MgNi3Ag2 (P-3m1, No. 164) | r2SCAN | average volume per atom 13.6 A^3/atom
CeSnO4 (P4/mmm, No. 123) | r2SCAN | average volume per atom 12.2 A^3/atom
MgZn5O6 (C222, No. 21) | rigid-ion Morse (force field) | average volume per atom 11.7 A^3/atom
LaAsO3 (R3m, No. 160) | LDA | average volume per atom 18.9 A^3/atom
KZrF5 (Immm, No. 71) | SevenNet-0 (machine-learned potential) | average volume per atom 21.3 A^3/atom; vs experimental value: KZrF5 (P-1): volume = 13.64 Å³/atom (293 K, diffraction)
MgGeAsP (I212121) | r2SCAN | average volume per atom 23.3 A^3/atom
BaSi2 (P6/mmm, No. 191) | PBEsol+U | average volume per atom 24.2 A^3/atom; vs experimental value: volume = 26.87 Å³/atom (diffraction)
Hf6TeSe3 (Amm2), +0.5% biaxial strain in the (001) plane | r²SCAN+D3(BJ) | average volume per atom 22.2 A^3/atom
Ge5Si3 (Cm, No. 8) | Tersoff (force field) | average volume per atom 21.6 A^3/atom
Hf3TaC2N2 (Cmmm, No. 65) | PET-OMat-S (machine-learned potential) | average volume per atom 11.8 A^3/atom
In4AuCu (I422, No. 97) | AM05 | average volume per atom 20.7 A^3/atom
rock-salt TiC, +0.75% strain applied along the [001] axis | r²SCAN+rVV10 | average volume per atom 10.1 A^3/atom; vs experimental value: unstrained TiC (Fm-3m): volume = 10.13 Å³/atom (diffraction)
thoreaulite (SnTa2O6) | PET-OMAD-S (machine-learned potential) | average volume per atom 12.9 A^3/atom; vs experimental value: SnTa2O6 (Cc): volume = 12.85 Å³/atom (diffraction)
ScGaAl2N4 (R3m, No. 160), +2.25% (0001) biaxial strain | r2SCAN | average volume per atom 12.1 A^3/atom
TaNbRu4Ni2 (I4/mmm, No. 139) | HISS | average volume per atom 13.4 A^3/atom
Ta4C2Se2TeS (Cm, No. 8) | r²SCAN+rVV10 | average volume per atom 17.8 A^3/atom
TiPd2In (Fm-3m, No. 225) | GAM | average volume per atom 17.2 A^3/atom
NbTaAl (Imma, No. 74) | OFR2 | average volume per atom 17.3 A^3/atom
CaPb2SnTe4 (P2/m, No. 10), -1.2% strain applied along the [001] axis | optPBE-vdW | average volume per atom 34.6 A^3/atom
MgZn3SeTe2S (Pm, No. 6) | HISS | average volume per atom 25.7 A^3/atom
NiCu2 (P-3m1), +2.25% uniaxial strain along [11-20] | MEAM (force field) | average volume per atom 11.6 A^3/atom
InGa5N5Sb (P3m1, No. 156) | PBEsol | average volume per atom 14.5 A^3/atom
K2GeSeTe (P21/m) | LDA | average volume per atom 33.4 A^3/atom
HfPt2Ga (P63/mmc, No. 194), +1.5% (11-20) biaxial strain | SCAN+rVV10 | average volume per atom 16.6 A^3/atom
CaBiTe3 (C2/m) | HSE06 (remark: doubtful: it relaxed to a cell whose proportions differ from the given one's by over 8%) | average volume per atom 41.1 A^3/atom
Zr2SSeTe2 (P3m1), +1% uniaxial strain along [11-20] | r²SCAN+D3(BJ)-ATM | average volume per atom 27.9 A^3/atom
Ti2MoAlC2 (P63mc, No. 186) | PET-OMat-S (machine-learned potential) | average volume per atom 12.5 A^3/atom
SiC (P3m1), -1.5% biaxial strain in the (11-20) plane | r2SCAN | average volume per atom 10.1 A^3/atom; vs experimental value: unstrained SiC (R3m): volume = 10.33 Å³/atom (diffraction)
GaAl3N3As (Cm, No. 8), 6 GPa | r2SCAN | average volume per atom 12.8 A^3/atom
Ta2O5 (Cmmm, No. 65), +3.6% (100) biaxial strain | HSE06 | average volume per atom 14.4 A^3/atom; vs experimental value: unstrained Ta2O5 (Pmmm): volume = 12.73 Å³/atom (diffraction)
LaRh2Pt3 (Cmmm, No. 65) | LDA | average volume per atom 17.4 A^3/atom
rhombohedral BaTiO3 (R3m), at 5 GPa | vdW-DF2 | average volume per atom 13.5 A^3/atom; vs experimental value: BaTiO3 (R3m) at ambient pressure: volume = 12.84 Å³/atom (diffraction)